GGA-PBEsol predicts that orthorhombic Rb2AuBr (Cmcm, orthorhombic) has a volume per atom of 37.9 Å³ per atom.
r²SCAN predicts that tetragonal HfTiMoCu (P4mm, tetragonal) has an electrical resistivity at 300 K of 30.2 micro-ohm cm.
GGA-PBEsol predicts that In2AlAs2N (Imm2) has a bulk elastic modulus of 80 GPa.
GW (G0W0@PBEsol) gives γ-iron disilicide (+3.6% biaxial strain in the (001) plane) a calculated electronic band gap of 0.00 eV. In the lab, unstrained FeSi2 (β, Cmce) shows a band gap of 0.86 eV (77 K, indirect, optical measurements).
r²SCAN gives tetragonal ScAuAg (I4mm, tetragonal) (-1% uniaxial strain along [110]) a D(E) averaged from about 0.2 eV below to about 0.2 eV above EF of 0.345 states/eV per atom, a mean magnitude of the group velocity on the Fermi surface of 5.769 10⁵ m/s, a ΔE vs. the undeformed cell of 1.067 meV/atom and an applied uniaxial stress (σ > 0 for tension) of -1.833 GPa.
r²SCAN predicts that hexagonal LaCO3F (P-62m, hexagonal) (+3.6% shear strain between [0001] and [11-20]) has a mean distance to the closest neighbouring atom of 1.654 angstrom, a shortest F nearest-neighbour distance of 2.373 angstrom and a longest F bond length in the first coordination shell of 2.708 angstrom.
HSE predicts that monoclinic Ta2V4AsP5 (Cm, monoclinic) has a calculated electronic band gap of 0.00 eV.
GLLB-SC predicts that orthorhombic indium(II) sulfide (Pnnm, orthorhombic) has a calculated electronic band gap of 2.47 eV. In experiments on it, the band gap is 1.9 eV (orthorhombic).
r²SCAN gives hexagonal lanthanum fluoride sulfide (P6_3/mmc, hexagonal) a formation energy from the elements of -3.46 eV/atom.
GGA-PBEsol predicts that tetragonal ordered Cs0.5Rb1.5Se (P-4m2, tetragonal) has an electron effective mass of 0.31 mₑ.
PBEsol+DMFT predicts that tetragonal BaMn2SbAs (I4mm, tetragonal) (remark: not the ground state) has a largest lasting magnetic moment of any d shell in the paramagnetic regime of 2.926 Bohr magnetons and a maximum short-time (τ = 0) d-shell moment of 3.237 Bohr magnetons.
GGA-PBEsol predicts that CaHfGeO5 (C2/c) (+1% biaxial strain in the (001) plane) has a ΔE vs. the undeformed cell of 1.659 meV/atom and an average of the two in-plane principal stresses (tension taken as positive) of 1.989 GPa.
GGA-PBEsol gives orthorhombic TiNi5 (Cmmm, orthorhombic) a frequency of the lowest Γ-point optical mode (negative values denote imaginary frequencies) of 186.7 1/cm.
GGA-PBEsol gives Ba2PI (P-3m1) a frequency of the lowest Γ-point optical mode (negative values denote imaginary frequencies) of 51.11 1/cm, a ⟨ε∞⟩ of 6.194 and a directionally averaged long-wavelength refractive index of 2.489.
PET-MAD-S 1.6 (machine-learned potential) gives Ba2ZrPbO6 (I4/m) a volume per atom of 15.3 Å³ per atom.
HSE06+D3(BJ) gives InHBrI (R3m) (remark: doubtful: it relaxed to a cell whose proportions differ from the given one's by over 8%) a formation energy from the elements of -0.30 eV/atom.
MACE-MPA-0 (machine-learned potential) predicts that rhombohedral Ni3Si2 (R-3m, rhombohedral) has a formation energy from the elements of -0.46 eV/atom. Experimentally, Ni3Si2 (Cmc21) has a formation enthalpy of -55.5 kcal/mol (298 K).
HSE06+D3(BJ) gives 1T-niobium disulphide a volume per atom of 17.7 Å³ per atom.
SCAN predicts that cubic ordered Mg0.25Zn0.75S (P-43m, cubic) (-4.5% biaxial strain in the (001) plane) has a ΔE vs. the undeformed cell of 26.51 meV/atom and an average of the two in-plane principal stresses (tension taken as positive) of -4.644 GPa.
r²SCAN predicts that rhombohedral LuCuO2 (R-3m, rhombohedral) (+2% biaxial strain in the (10-10) plane, other dimensions held) (remark: without LO-TO splitting) has a highest Γ-point phonon frequency of 647 1/cm.
r²SCAN predicts that monoclinic RuSbAs (P2_1/c, monoclinic) has a θD^el of 285.4 K.
LDA gives cubic Ra2ZrSnO6 (Fm-3m, cubic) a formation energy from the elements of -3.06 eV/atom.
r²SCAN gives tetragonal Fe4Ir (I4/m, tetragonal) (+1% uniaxial strain along [110]) a volume per atom of 12.5 Å³ per atom.
PET-MAD-S 1.6 (machine-learned potential) predicts that In2SnS (R-3m) has a volume per atom of 25.3 Å³ per atom.
GGA-PBEsol gives tetragonal LaY2ZrO (P4/mmm, tetragonal) a volume per atom of 22.7 Å³ per atom.
OFR2 gives MoBiAs (C2/m) a formation energy from the elements of 0.14 eV/atom.
PBEsol+D3(BJ) predicts that zinc-blende boron monophosphide (F-43m, cubic) (-2.4% biaxial strain in the (111) plane) has a ΔE vs. the undeformed cell of 21.06 meV/atom and an average of the two in-plane principal stresses (tension taken as positive) of -12.45 GPa.
DD-r2SCANH+SOC predicts that tetragonal lanthanum orthovanadate (I4_1/a, tetragonal) has a calculated electronic band gap of 5.49 eV. In experiments on LaVO4 (monoclinic monazite, P21/c), the band gap is 3.5 eV (powder).
HSE gives zinc-blende Sn0.5Ge0.5 (at 0.5 GPa) a calculated electronic band gap of 0.00 eV.
GGA-PBEsol predicts that tetragonal HfIrAg2 (P4/mmm, tetragonal) has a formation energy from the elements of -0.18 eV/atom.
HSE predicts that InGa5B2P8 (R3m) has an electron effective mass of 0.26 mₑ.
rVV10 gives triclinic W3Te4S2 (P1, triclinic) a calculated electronic band gap of 0.74 eV.